orthorhombic calcium silver antimonide CaAgSb (Pnma) by DFT-r2SCAN => crystal density 5.98 g cm⁻³, formation energy ΔE_cp relative to the most competing phases 7 meV atom⁻¹, E_coh 3.30 eV per atom
wurtz-stannite CZSiS by r2SCAN+rVV10 => computed smallest direct gap 1.81 eV; vs observed: smallest direct gap 3.39 eV (wurtz-stannite, single crystal, E perpendicular to c, extrapolated to 0 K, piezoreflectance)
Zr2Se3 (C2/m) by r2SCAN, from the Fermi surface => direction-averaged plasma frequency 3.65 eV
wurtz-stannite Ag2CdGeS4 by Boltzmann equation in r2SCAN => proportion of κ_L due to wave-like phonon tunnelling at 300 K (Boltzmann equation, r2SCAN) 18.75 %, lattice thermal conductivity anisotropy ratio κ_max/κ_min at 300 K (BTE, r2SCAN) 1.37, κ_lat along the lowest-conductivity axis (T = 300 K, BTE, r²SCAN) 0.59 W/m-K, mean fractional phonon linewidth at T = 300 K from r²SCAN Boltzmann transport calculations 4.60 %, average κ_L (r2SCAN, 300 K) 0.691 W/m-K
Ti2NbO6 (P-31m) by r2SCAN, for the best-conducting or the mean polarisation => energy of the lowest-lying plasmon mode for the most conducting or the mean polarization 1.29 eV
trigonal barium copper sulfide BaCu4S4 (P-3m1) by r2SCAN+rVV10 => formation energy from the elements -0.61 eV per atom
Sr2MnTeO6 (P21/c), (010) surface by DFT-r2SCAN => surface formation energy 1.15 J/m^2
orthorhombic Pr3Sb2Te (Immm) by r2SCAN+rVV10 => crystal density 6.67 g cm⁻³, formation energy ΔE_cp relative to the most competing phases -6 meV atom⁻¹, density of states at the Fermi level 0.30 per eV per atom
orthorhombic gadolinium rhenium carbide Gd2ReC2 (Pnma) by r2SCAN+rVV10 => magnetic moment per atom 0.00 μB/atom
monoclinic SnSi2O6 (C2/c) by DFT-r2SCAN => BTE-calculated LTC along the a axis at 300 K using r2SCAN 10.98 W/m-K, κ_ph(300 K) parallel to b from the Peierls–Boltzmann equation at the r²SCAN level 12.11 W/m-K, lattice thermal conductivity along [001] at 300 K obtained by solving the BTE with r2SCAN force constants 16.28 W/m-K, MFP below which phonons contribute 50% of κ_lat at 300 K (r²SCAN, BTE) 77.2 nm, lattice contribution to the thermal conductivity at 300 K (directional average, single isotope per element, r2SCAN + BTE) 12.94 W/m-K, relative weight of four-phonon processes in the scattering of heat-conducting phonons at 300 K (r2SCAN Boltzmann transport) 8.8 %
orthorhombic protactinium vanadium oxide PaVO5 (Pbcm) by r2SCAN+rVV10 => magnetic moment per atom 0.00 μB/atom
chalcopyrite CGSe, temperature: 300, mass of: Cu, mass: 6.9 by Boltzmann equation in r2SCAN, with Cu's mass set to 6.9 => relative coherence contribution to the lattice thermal conductivity at 300 K (BTE, r2SCAN, one element's mass changed) 0.52 %, four-phonon scattering fraction for heat-carrying modes at 300 K from the Boltzmann transport equation with r2SCAN and an altered atomic mass for one element 13.7 %, mean free path above which phonons carry half of the heat at 300 K (Boltzmann transport equation, r²SCAN, altered mass for one element) 703.0 nm, a-axis lattice thermal conductivity κ_lat at 300 K with mass substitution on one element (r2SCAN, phonon BTE) 26.46 W/m-K, κ_L along b at 300 K (r2SCAN, phonon BTE, modified mass for one element) 26.46 W/m-K, κ_L along c at 300 K (r2SCAN BTE, mass of one atomic species changed) 27.28 W/m-K
orthorhombic tantalum boride Ta5B6 (Cmmm) by DFT-r2SCAN => atomic volume 10.6 A^3/atom; vs observed: volume 10.61 Å³/atom (diffraction)
tetragonal La4GeSe3 (I4/mmm) by DFT-r2SCAN => bulk modulus 68 GPa
tetragonal magnesium zirconium antimonide MgZrSb (I4/mmm) by DFT-r2SCAN => rms group velocity of electrons at the Fermi energy 6.13 10⁵ m/s, a-axis plasma energy ħω_p 5.30 eV, Drude plasma frequency for E ∥ b 5.30 eV, plasma frequency along the c axis 1.28 eV
galena (lead monosulfide) (Fm-3m) by DFT-HSE06 => computed electronic band gap 0.80 eV; vs observed: band gap 0.41 eV (cubic, 298 K)
MnFeSi (P-3m1) by DFT-r2SCAN => computed electronic band gap 0.00 eV
monoclinic titanium oxide Ti5O2 (C2/m) by DFT-r2SCAN => magnetic moment per atom 0.00 μB/atom
tetragonal silver cadmium aluminum sulfide AgCd2AlS4 (I-42m), (102) surface by DFT-r2SCAN => surface formation energy 0.53 J/m^2
monoclinic Y2O2(O2) (C2/m) by Boltzmann equation in r2SCAN => wave-like tunneling fraction of the lattice thermal conductivity at 300 K calculated with r2SCAN 1.12 %, lattice thermal conductivity anisotropy ratio κ_max/κ_min at 300 K (BTE, r2SCAN) 1.21, κ_lat along the lowest-conductivity axis (T = 300 K, BTE, r²SCAN) 15.47 W/m-K, mean relative phonon linewidth at 300 K (r2SCAN) 1.2 %, isotropic average of the lattice thermal conductivity tensor at 300 K (Boltzmann transport, r2SCAN meta-GGA) 17.48 W/m-K
orthorhombic zinc beryllium oxide Zn2BeO3 (Imm2) by DD-r2SCANH with spin-orbit coupling => smallest vertical gap relative to the band gap E_g, both from DD-r2SCANH 0.00 eV
orthorhombic actinium hafnium nitride AcHf2N3 (Immm), (103) surface by DFT-r2SCAN => surface formation energy 1.44 J/m^2
cubic intermetallic HfZrOs2 (Fm-3m) by DFT-r2SCAN => crystal density 15.63 g cm⁻³, formation energy ΔE_cp relative to the most competing phases 3 meV atom⁻¹, density of states at the Fermi level 0.14 per eV per atom
rhombohedral intermetallic Ca3Cu2Al7 (R-3m) by DFT-r2SCAN => width of the photon-energy interval showing hyperbolic behaviour 0.00 eV, metric chroma (C*) 1, lightness L* 82, red–green coordinate a* 0.00, yellowness (b*) 1, minimum plasma energy over polarizations 3.54 eV
monoclinic Ga3BN4 (Cm) by r2SCANh, of the electrons alone, at long wavelengths => birefringence magnitude 0.045, optical refractive index 2.274
monoclinic Au2AsP2 (C2/m) by DFT-r2SCAN => formation energy from the elements -0.15 eV per atom
scheelite-type NaNdMo2O8 by at 0 K, r2SCAN => largest component of the clamped Pockels tensor 2.68 pm/V, highest ratio of constant-strain n³r to relative permittivity along the field 1.83 pm/V, n³r^S in the optimum orientation 20.1 pm/V
monoclinic yttrium oxyorthogermanate (Y2GeO5) (C2/c) by the Bethe-Salpeter equation (on r2SCAN's bands) => lowest singlet exciton binding energy from the Bethe–Salpeter equation 0.494 eV, E(first non-dark singlet) − E(S_1) 0.000 meV, energy of the first bright exciton relative to the lowest singlet exciton 0.000 meV
monoclinic intermetallic Fe3Al8 (C2/c) by DFT-r2SCAN => crystal density 4.27 g cm⁻³, formation energy ΔE_cp relative to the most competing phases 10 meV atom⁻¹, E_coh 4.11 eV per atom, density of states at the Fermi level 0.25 per eV per atom
tetragonal Zn2GeSe4 (I-42m) by Boltzmann equation in the hybrid HSE06 => coherence fraction κ_C/κ_L at 300 K (HSE06, BTE) 1.14 %, κ_ph anisotropy ratio (max/min, 300 K, HSE06-BTE) 1.66, κ_L along the lowest-κ direction at 300 K (HSE06, BTE) 5.44 W/m-K, average phonon linewidth-to-frequency ratio at 300 K from the Boltzmann transport equation with HSE06 1.00 %, HSE06 lattice thermal conductivity κ_lat at 300 K, averaged over x, y and z 6.6 W/m-K
rhombohedral GeSb3Se6 (R3), (11-23) surface by r2SCAN+rVV10 => surface formation energy 0.23 J/m^2
Mn3Co4Ge6 (Cmm2), (110) surface by DFT-r2SCAN => surface formation energy 1.28 J/m^2